First-principles data

formula	space group	system	method	remark	result	expt.
ScTaO₄	#115	fixed YTaO₄ cell	PBEsol	-	calculated minimum direct energy gap 2.757 eV	-
SrPbPI	#25	-	PBEsol	doubtful: the gap is so narrow that the bands may be crossed or inverted	calculated minimum direct energy gap 1.054 eV	-
ordered MoSe₀.₅Te₁.₅	#156	ε_[0001] = -3%, uniaxial	HSE06	-	calculated minimum direct energy gap 1.060 eV	-
SrTiO₃	#194	ε_biax = +2.4% in the (0001) plane	PBE0	-	calculated minimum direct energy gap 3.952 eV	unstrained SrTiO3 (cubic perovskite): smallest direct gap = 3.75 eV (Γ-Γ)
Cd₆SSe₂Te₃	#156	-	PET-OMat-S (machine-learned potential)	-	enthalpy of formation -0.52 eV per atom	-
Cd₂HgZnS₄	#156	(0001) in-plane biaxial strain of +1.6%, no out-of-plane cell relaxation	HSE06@PBE	-	calculated minimum direct energy gap 1.520 eV	-
K₂ReF₄Cl₂	#123	-	vdW-DF-cx	-	net magnetic moment μ 0.37 μB/atom	-
L11 CuNi	R-3m	-	PW91	-	net magnetic moment μ 0.00 μB/atom	-
WMo2VSe8	P-6m2	-	PBEsol	-	calculated energy band gap 0.00 eV	-
rock-salt AgI	-	ε_biax = +0.8% in the (001) plane	PBEsol	-	V/N 27.0 Å3/atom	unstrained AgI (P6mm): volume = 34.45 Å³/atom (diffraction)
AlPS₄	#112	ε_biax = +2.4% in the (001) plane	GW (G0W0@PBE)	-	calculated minimum direct energy gap 4.351 eV	-
Ag₂FBr	#59	-	PET-MAD-S 1.6 (machine-learned potential)	without LO-TO splitting	highest-frequency Γ mode without LO–TO splitting 206 cm^-1	-
KZnP	#194	-	HSE06@PBE	-	calculated energy band gap 1.67 eV	-
CSi7	Amm2	-1.2% biaxial strain in the (100) plane	MEAM (force field)	-	strain-induced change in total energy 3.692 meV/atom; mean in-plane stress σ∥ (positive = tensile) -2.815 GPa	-
Ge₄WPbO₈	#10	-	PBEsol	-	V/N 15.9 Å3/atom	-
B1 VC	-	-	SCAN	-	V/N 8.9 Å3/atom	volume = 9.14 Å³/atom (diffraction)
MoSe2	-	sheet, on the lattice of NbSe2	PBE	-	calculated minimum direct energy gap 1.155 eV	-
cubic LaAlO₃	-	ε_biax = -2% in the (111) plane	GW (G0W0@PBE)	-	calculated minimum direct energy gap 4.884 eV	unstrained LaAlO3 (R-3c): band gap = 5.6 eV (single crystal, optical measurement)
MnCo₃	#221	fixed TiCo₃ cell	PBE	without LO-TO splitting	highest-frequency Γ mode without LO–TO splitting 276 cm^-1	-
CuRhAs	#189	-	PET-OMat-S (machine-learned potential)	-	C44 4.70 GPa; Hill-averaged Poisson ratio 0.451	-
ZrPtGe	#216	-	B3LYP	-	calculated energy band gap 2.16 eV	-
GeZrO₃	#221	-	PBEsol	-	polycrystalline shear modulus in the Voigt-Reuss-Hill approximation 70.14 GPa; aggregate Young's modulus Y (VRH) 185.1 GPa; C11 342.5 GPa; C12 85.51 GPa; C44 45.63 GPa	-
YScAlN₃	#156	ε_biax = -0.8% in the (10-10) plane	PBEsol	-	c-axis lattice parameter 7.639 Å; D_calc 5.049 g/cm³; nearest-neighbor distance averaged over all atoms 2.193 Å; min. Al–1NN distance 2.122 Å; largest Al–ligand distance in the first coordination shell 2.180 Å; perpendicular strain ε⊥ along the (10-10) normal 0.564 %	-
YAl₃N₄	#65	-	PBE	-	largest Al–ligand distance in the first coordination shell 2.179 Å	-
C15 Laves phase BaPd2	Fd-3m	+2.4% biaxial strain in the (001) plane	PBEsol	-	strain-induced change in total energy 6.543 meV/atom; mean in-plane stress σ∥ (positive = tensile) 2.187 GPa	-
ZrHf₂S₄Se₂	#156	ε_biax = +1% in the (0001) plane	PBE0	-	calculated minimum direct energy gap 2.754 eV	-
Ga2AlSbAs2	I-4m2	-	PBE+D4	-	V/N 24.8 Å3/atom	-
Ni₅Au₂	#12	(001) in-plane biaxial strain of -3%, no out-of-plane cell relaxation	PBE	-	nearest-neighbor distance averaged over all atoms 2.523 Å; min. Ni–1NN distance 2.495 Å; largest Ni–ligand distance in the first coordination shell 2.678 Å	-
SnSi₂Ge₃	#8	Cm-ordered	PBEsol	-	calculated energy band gap 0.00 eV	-
CdSnO2	P21/m	-	PBE	-	CBM effective mass 0.21 m_0	-
LaSn₂Pb	#123	-	PET-OMat-S (machine-learned potential)	-	enthalpy of formation -0.53 eV per atom	-
ordered WSe₁.₅S₀.₅	#8	-	optB88-vdW	-	calculated minimum direct energy gap 1.405 eV	-